Computed values

Q: What does r2SCAN+rVV10 give for ScSiBi$_{4}$ (C2/m) (spin-paired calculation)?
A: The mean atomic volume is 29 Å³/atom.

Task: estimate the r2SCAN meta-GGA result for BaMoS3 (P-6).
Answer: mean atomic volume 28 Å³/atom

Task: estimate the r2SCAN meta-GGA result for ordered Sr$_{0.4}$Ca$_{0.6}$O (C2/m).
Answer: mean atomic volume 15 Å³/atom

Q: What does r2SCAN meta-GGA give for Ga$_{7}$C (P6$_{3}$/mmc)?
A: The mean atomic volume is 17 Å³/atom.

Task: estimate the r2SCAN meta-GGA result for Y$_{2}$ZnRuO$_{6}$ (P2$_{1}$/m).
Answer: mean atomic volume 12 Å³/atom

Task: estimate the r2SCAN meta-GGA result for Mn$_{2}$CoAl$_{3}$ (C2/m).
Answer: mean atomic volume 13 Å³/atom

Q: What does r2SCAN meta-GGA give for PdTaBO$_{6}$ (P2/c)?
A: The mean atomic volume is 10 Å³/atom.

Q: What does r2SCAN meta-GGA give for LaRuB (Pnma)?
A: The mean atomic volume is 20 Å³/atom.

Q: What does r2SCAN meta-GGA give for DyZr$_{3}$N$_{2}$ (P2/m)?
A: The mean atomic volume is 17 Å³/atom.

Task: estimate the r2SCAN meta-GGA result for Ba$_{2}$PtSiO$_{6}$ (C2/c).
Answer: mean atomic volume 16 Å³/atom

Q: What does r2SCAN meta-GGA give for Hf$_{2}$CuSi$_{3}$ (Pmmn)?
A: The mean atomic volume is 16 Å³/atom.

Q: What does r2SCAN+rVV10 give for CuAg2P (Cmcm)?
A: The mean atomic volume is 16 Å³/atom.

Q: What does r2SCAN+U give for SrY2NiO5 (Pbcm)?
A: The mean atomic volume is 14 Å³/atom.

Q: What does r2SCAN meta-GGA give for MgMn$_{4}$Ge$_{3}$ (P4/nmm)?
A: The mean atomic volume is 16 Å³/atom.

Q: What does r2SCAN meta-GGA give for RaAg$_{2}$Au$_{4}$ (Pmn2$_{1}$)?
A: The mean atomic volume is 22 Å³/atom.

Task: estimate the r2SCAN meta-GGA result for Sr2Zn2SiN4 (P21/c).
Answer: mean atomic volume 14 Å³/atom

Experimentally, MnO2 (Pnma) has a volume of 9.85 Å³/atom (diffraction).
Task: estimate the r2SCAN+U result for R-MnO$_{2}$.
Answer: mean atomic volume 10 Å³/atom

Q: What does r2SCAN+rVV10 give for LaSnTaO$_{6}$ (P$\bar{1}$) (spin-paired calculation)?
A: The mean atomic volume is 13 Å³/atom.

Q: What does r2SCAN+rVV10 give for Al$_{2}$TiTe$_{5}$ (Cmcm)?
A: The mean atomic volume is 33 Å³/atom.

Task: estimate the r2SCAN+rVV10 result for KSiC$_{11}$NF$_{6}$ (Pm).
Answer: mean atomic volume 11 Å³/atom

Q: What does r2SCAN+rVV10 give for La$_{2}$SbO$_{5}$ (P$\bar{1}$)?
A: The mean atomic volume is 16 Å³/atom.

Q: What does r2SCAN+rVV10 give for PtSnO4 (Pmma) (no spin)?
A: The mean atomic volume is 11 Å³/atom.

Q: What does r2SCAN meta-GGA give for Ba$_{2}$HfOS$_{3}$ (I4/mmm)?
A: The mean atomic volume is 25 Å³/atom.

Q: What does r2SCAN+rVV10 give for GeTeSe (Pmmn)?
A: The mean atomic volume is 29 Å³/atom.